DFT results

We ran r²SCAN on strontium platinum zinc boride (SrPt3ZnB) in P6/mmm and found that its mean atomic volume is 16.4 A^3/atom. We ran DD-RSH-CAM with spin-orbit coupling on silver zinc gallium telluride (AgZnGaTe3) in I-42d and found that its computed smallest vertical gap relative to the band gap E_g, both from DD-RSH-CAM is 0.00 eV. We ran PBE0 on m-zirconia and found that its net magnetization is 0.00 μB/atom. When beryllium gallium sulfide (BeGa2S4) in I-42m is calculated with PBEsol, the mean atomic volume is 18.8 A^3/atom. We ran r²SCAN on Rb2CdSiSe4 in I-42m and found that its density ρ is 4.41 g cm⁻³, its energy relative to competing phases is 19 meV atom⁻¹ and its cohesive energy is 3.20 eV per atom. We ran r²SCAN on Ta3MnFe8 intermetallic in R3m and found that its E_form is -0.10 eV per atom. When the hexagonal diamond silicon (21-30) surface in P6_3/mmc is calculated with r²SCAN, the ionization potential is 5.14 eV. In experiments on Si (Fd-3m), the ionisation energy is 5.15 eV (photoelectric threshold). When titanium niobium sulfide (Ti7NbS24) in Cm is calculated with r2SCAN+rVV10, the density ρ is 3.34 g cm⁻³, the energy relative to competing phases is 1 meV atom⁻¹ and the cohesive energy is 4.71 eV per atom. When the Zr9O2N4 (310) surface in C2/m is calculated with PBEsol, the surface energy γ is 1.64 J/m2. We ran r²SCAN on Ir2Pt intermetallic in P-3m1 and found that its incompressibility is 336 GPa. When the beta-K2SO4-type barium orthosilicate (001) surface is calculated with r2SCAN+rVV10, the surface energy γ is 0.82 J/m2. When yttrium platinum germanide (Y2Pt5Ge3) in C2/c (NM calculation) is calculated with r²SCAN, the E_form is -0.95 eV per atom. We ran r2SCAN+rVV10 on neodymium gallium silicide (NdGaSi) in I4_1md and found that its shear modulus is 64 GPa and its Young's modulus E is 155 GPa. When Sr2Ti6O11N2 in Cm is calculated with r²SCAN, the density ρ is 4.25 g cm⁻³, the energy relative to competing phases is 38 meV atom⁻¹ and the cohesive energy is 6.53 eV per atom. We ran r²SCAN on sinoite (disilicon dinitride oxide) and found that its mean atomic volume is 11.8 A^3/atom. As measured, Si2ON2 (Cmc21) has a volume of 11.82 Å³/atom (diffraction). We ran G₀W₀@r2SCAN (with r2SCAN's spin-orbit coupling added) on Pb2SnO4 (lead-tin yellow type I) in P4_2/mbc and found that its computed G0W0+SOC direct band gap is 3.74 eV and its computed energy of the minimum direct gap above E_g in G₀W₀ with SO coupling is 0.07 eV.